Simulation summary

Task: estimate the PBEsol result for Ba3B2Ti3O12 in P-62m (-0.8% biaxial strain in the (0001) plane) (remark: without LO-TO splitting).
Answer: highest optical phonon frequency at Γ 1339 1/cm

Q: What does MACE-MPA-0 (machine-learned potential) give for AlB6N4P3 in R3m (+3% biaxial strain in the (0001) plane) (remark: without LO-TO splitting)?
A: The highest optical phonon frequency at Γ is 1051 1/cm.

Task: estimate the EAM (force field) result for B2 cobalt monoaluminide in Pm-3m (remark: without LO-TO splitting).
Answer: highest optical phonon frequency at Γ 293 1/cm

When unstrained Pb3O4 (minium, P42/mbc) is measured, the highest zone-centre phonon is 548 cm⁻¹ (powder, 295 K, micro-Raman).
Task: estimate the r2SCAN result for orthorhombic Pb3O4 (lead tetroxide) in Pbam ([010] axis strained uniaxially by +3%) (remark: without LO-TO splitting).
Answer: highest optical phonon frequency at Γ 508 1/cm